formula & symmetry & system & functional & remark & result & experimental value \\
\hline
Ti3Ni13 & P-6m2 & Co substituting for Ni (next to 8 Ni and 4 Ti), 1 in 39 & DFT-PBEsol & - & lattice constant a 5.002 Å; lattice constant c 8.160 Å; mean distance from the doped site to its 12 nearest neighbours 2.497 Å; change in volume per atom -0.021 % & - \\
Si1 Te1 & Cmc2_1, No. 36 & 2D slab, 2 layers thick & rVV10 & - & ionization energy 4.56 eV & - \\
Al5 As6 In2 Sb1 & Cm, No. 8 & neutral As on the Al site (AsAl) (site 2 of 5), 42 atoms per supercell & vdW-DF3-opt1 & - & calculated widest gap near the Fermi level 0.543 eV; calculated gap between filled and empty levels 0.543 eV & - \\
H2CdO2 & Cm & Zn substituting for Cd, 1 in 6 & PBE0 & - & calculated widest gap near the Fermi level 4.263 eV; calculated gap between filled and empty levels 4.263 eV & H2CdO2 (P-3m1): band gap 4.45 eV (nanostructure, 40 nm, optical absorption) \\
ordered Zn2PBr0.5Cl0.5 & I-4, No. 82 & - & AM05 & - & mean electron mass 0.18 m_e & - \\
Ba1 Cu1 Sn3 (100) surface & I4mm, No. 107 & 9.8-Å-thick slab & DFT (r2SCAN) & doubtful: it includes the strain energy of another functional's geometry & surface energy 0.49 J/m2 & - \\
Ge1 Hg1 S1 & - & (11-20) surface slab, t ≈ 9 Å, outermost Ge atoms replaced with Pb & DFT (LDA) & - & electron affinity 3.90 eV & - \\
Li3NdBi2 & P-3m1 & (10-10) surface, 4.0 Å film & DFT-PBEsol & - & net moment 0.56 μB/atom & - \\
SrNi2TeO6 & R3 & neutral Te vacancy, 40-atom cell & DFT (r2SCAN) & doubtful: a label or description may not fit the structure that was computed & net spin moment of the cell 2 μB; largest spin moment on one atom 1.691 μB & - \\
Mo1 N2 W1 Zr1 & Cc, No. 9 & neutral vacancy on the Zr sublattice (VZr), 30 atoms per supercell & DFT (r2SCAN) & - & mean outward shift of the defect site's first shell of neighbours -0.002 Å; largest shift of a host atom 0.112 Å & - \\
Cu1 Ga2 Ir2 Mn1 Ti2 & P-4m2, No. 115 & - & HSEsol & - & density of states within about 0.4 eV of the Fermi level 0.242 states/eV per atom & - \\
Ni3 Sn1 (10-10) surface & P6_3/mmc, No. 194 & 13.6-Å-thick slab & HSE03 & - & work function 4.37 eV & - \\
Mo2 Se8 Ti1 W1 & Cm, No. 8 & Sb substitutional on Se (SbSe) (site 4 of 8), 1 in every 16 substituted & vdW-DF3-opt1 & - & density of states within about 0.4 eV of the Fermi level 0.358 states/eV per atom & - \\
F6 Ga1 Sn1 Tl1 & P3, No. 143 & Ag substitutional on Sn (AgSn), 1 in every 6 substituted & DD-PBE0 & doubtful & calculated widest gap near the Fermi level 3.656 eV & - \\
S5 Sc6 (110) surface & C2/m, No. 12 & 10.3-Å-thick slab & r2SCAN+D3(BJ) & - & surface energy 1.48 J/m2 & - \\
rock-salt AgCl & - & - & hybrid DFT (HSE06) & - & calculated widest gap near the Fermi level 2.447 eV; calculated gap between filled and empty levels 2.447 eV & band gap 3.2 eV (indirect) \\
rock-salt InP & Fm-3m, No. 225 & - & DFT-PBEsol & - & density of states within about 0.4 eV of the Fermi level 0.482 states/eV per atom & - \\
Ge2STe & P21/m & - & SCAN+rVV10 & - & calculated smallest direct gap 0.823 eV & - \\
Al2 N2 Ta1 Ti3 & P3m1, No. 156 & neutral N self-interstitial (N_i), 32 atoms per supercell & SCAN+rVV10 & - & density of states within about 0.4 eV of the Fermi level 0.397 states/eV per atom & - \\
Ag1 Al8 Cu1 Ir2 Sc4 & Cm, No. 8 & - & rMS-RPBEl & - & density of states within about 0.4 eV of the Fermi level 0.423 states/eV per atom & - \\
Ba1 Hf2 O6 Pb1 & Amm2, No. 38 & neutral Ba self-interstitial (Ba_i), 30 atoms per supercell & hybrid DFT (HSE06) & - & largest shift of a host atom 2.864 Å & - \\
NpH2 & Fm-3m & (111) surface, 5.9 Å film & CHGNet 0.3.0 (machine-learned potential) & not the ground state & surface energy 0.63 J/m2 & - \\
BeTl2SiTe4 & I-42m & (100) surface, 12.5 Å film & hybrid DFT (HSE06) & - & calculated smallest direct gap 1.075 eV & - \\
F1 H11 Sc4 & Cm, No. 8 & neutral vacancy on the H sublattice (VH) (site 7 of 11), 32-atom simulation cell, with respect to the elemental phases & hybrid DFT (HSE06) & doubtful: it includes the strain energy of another functional's geometry & defect formation energy 0.39 eV & - \\
Al2 N1 P1 & Pmc2_1, No. 26 & C substitutional on N (CN), 1 in every 16 substituted & r2SCAN+D3(BJ)-ATM & - & substitution energy 3.04 eV & - \\
orthorhombic BeSiN2 (010) surface & - & 14.4-Å-thick slab & rSCAN & doubtful: it includes the strain energy of another functional's geometry & surface energy 2.63 J/m2 & - \\
Ru1 Ti4 (10-10) surface & R-3m, No. 166 & 7.7-Å-thick slab & PET-MAD-S 1.6 (machine-learned potential) & - & surface energy 2.52 J/m2 & - \\
Mo1 Nb6 Ru1 & I4/mmm, No. 139 & Au substitutional on Ru (AuRu), 1 in every 4 substituted & hybrid DFT (HSE06) & - & substitution energy 1.35 eV & - \\
Ag1 Ni5 Te8 & I-4m2, No. 119 & neutral Ag on the Ni site (AgNi) (4-fold site), 28 atoms per supercell & DFT (r2SCAN) & - & density of states within about 0.4 eV of the Fermi level 0.599 states/eV per atom & - \\
Ge1 In2 Pd5 (100) surface & Pbam, No. 55 & 11.2-Å-thick slab & DFT-PBEsol & - & surface energy 1.15 J/m2 & - \\
As2 La3 S1 & Immm, No. 71 & - & DFT (r2SCAN) & - & calculated band gap 0.00 eV & - \\
Ga2 Ir1 Zr1 & Cmcm, No. 63 & - & r2SCAN+rVV10 & - & density of states within about 0.2 eV of the Fermi level 0.377 states/eV per atom & - \\